Simulation summary

| Formula | Symmetry | measured | Method | net magnetic moment μ [μ_B/atom] |
|---|---|---|---|---|
| Co₂FeHf₃ | P3̄m1 | - | r2SCAN meta-GGA | 0.4 |
| Fe₃Sn₂ | R3̄m | net moment 1.26 μB/atom (roughly, at 5 K, by magnetometry, on a single crystal) | r2SCAN meta-GGA | 1.4 |